First-principles data

BEEF-vdW gives V5Ir in Cmmm a volume of 13.5 Å³/atom. DFT (r2SCAN) predicts that Sn₃SeTe₂ in I4/mmm has a volume of 30.7 Å³/atom. DFT (PBEsol) predicts that AlMg₂O₄ in I4/mmm has a volume of 9.9 Å³/atom. PET-OMat-S (machine-learned potential) gives Sn₂Nb₅V in P-4m2 ((100) plane strained biaxially by -0.8%) a volume of 18.3 Å³/atom. DFT (PBEsol) gives Ge₂HgS₂Te in P-3m1 (P = 3 GPa) a volume of 20.7 Å³/atom. BEEF-vdW gives ordered In₀.₇₅Al₀.₂₅As₀.₅Sb₀.₅ in P-4m2 (uniaxial strain ∥ [100]: +1.2%) a volume of 31.9 Å³/atom. DFT (r2SCAN) gives SnInNb₆ in Pm-3 a volume of 18.7 Å³/atom. BEEF-vdW predicts that ordered W₀.₂₅Mo₀.₇₅STe in P-6m2 has a volume of 22.9 Å³/atom. PET-OMat-S (machine-learned potential) gives AlCoNbLi in F-43m (uniaxial strain ∥ [110]: -0.8%) a volume of 13.2 Å³/atom. PBEsol+U gives ZnUSr₂O₆ in Fm-3m a volume of 13.9 Å³/atom. DFT (PBEsol) predicts that Al₃CuCo in I4mm has a volume of 12.9 Å³/atom. hybrid DFT (HSE06) predicts that ThSi2-type YSi₂ in I4₁/amd ((001) plane strained biaxially by +1.2%) has a volume of 19.2 Å³/atom. Experimentally, unstrained YSi2 (P6/mmm) has a volume of 17.53 Å³/atom (diffraction). MACE-MPA-0 (machine-learned potential) predicts that ZrLa₂MgO₆ in R-3 ((0001) plane strained biaxially by +1%) has a volume of 13.7 Å³/atom. optPBE-vdW gives Ni2PdCuIn8 in P422 a volume of 20.3 Å³/atom. PBE+U gives MnPbO₂ in R-3m a volume of 14.6 Å³/atom. optPBE-vdW gives MoSe₂ in C2/m (P = 1.5 GPa) a volume of 21.1 Å³/atom. PET-MAD-S 1.6 (machine-learned potential) predicts that Al3BNAs3 in Cm has a volume of 17.2 Å³/atom. hybrid DFT (HSE06) gives NbGaPb₄O₈ in Cmmm (P = 2 GPa) a volume of 14.1 Å³/atom. DFT (PBEsol) gives InAl3SbAs3 in P1 a volume of 25.6 Å³/atom. DFT (PBEsol) gives FeCoB2 in Imma a volume of 7.7 Å³/atom. DFT (r2SCAN) gives HfZr4N5 in I4/mmm (-1.2% biaxial strain in the (001) plane) a volume of 11.7 Å³/atom. DFT (PBEsol) gives Pb₃SeTe₂ in Immm a volume of 31.7 Å³/atom. DFT (r2SCAN) predicts that Ni₄IrW in F-43m ((001) plane strained biaxially by -1.5%) has a volume of 11.5 Å³/atom. SevenNet-0 (machine-learned potential) gives AlB₂ in P6/mmm (uniaxial strain ∥ [11-20]: +1%) a volume of 8.6 Å³/atom. DFT (r2SCAN) gives NiPt₂PdGe₂ in P3m1 a volume of 15.1 Å³/atom. PET-OMAD-S+D3(BJ) (machine-learned potential) predicts that Na₄AgCl₅ in Immm has a volume of 20.5 Å³/atom. DFT (r2SCAN) predicts that CoTaTi in Fmmm ((010) plane strained biaxially by +1.5%) has a volume of 15.1 Å³/atom. hybrid DFT (HSE06) gives GeHfO3 in P4mm (remark: doubtful: two programs disagree under PBEsol) a volume of 13.6 Å³/atom. DFT (r2SCAN) gives FeUSe₃ in Cmcm (remark: doubtful: it relaxed to a cell whose proportions differ from the given one's by over 8%) a volume of 22.2 Å³/atom. DFT (r2SCAN) predicts that Co₃MoSi₄ in R3 ((10-10) plane strained biaxially by +3%) has a volume of 12.2 Å³/atom. DFT (PBEsol) predicts that InY₃N₂ in P6₃/mmc (P = 12 GPa) has a volume of 16.8 Å³/atom. DFT (PBEsol) predicts that B₆NP₅ in Pmm2 has a volume of 10.6 Å³/atom.